Calculations on V$_2$Ti$_3$P$_3$ [P6$_3$/mcm, no. 193] with GGA-PBE yield a ρ of 5.15 g/cm³, an E$_{hull}$ (compound itself excluded from the hull) of 79 meV per atom, an E$_{coh}$ per atom of 5.68 eV/atom and a density of states at the Fermi level of 0.78 per eV per atom.

With HSEsol, we obtain for sulvanite NbCu$_3$Te$_4$ an average volume per atom of 25.8 Å3/atom.

With r²SCAN, we obtain for Ga$_3$Ti$_2$ [P4/m, no. 83] an average volume per atom of 15.5 Å3/atom. Experimentally, Ga3Ti2 (P4/m) has a volume of 15.84 Å³/atom (diffraction).

Calculations on AgTiF6 [P-1] with r²SCAN yield an average volume per atom of 13.9 Å3/atom. Experimentally, it has a volume of 14.10 Å³/atom (diffraction).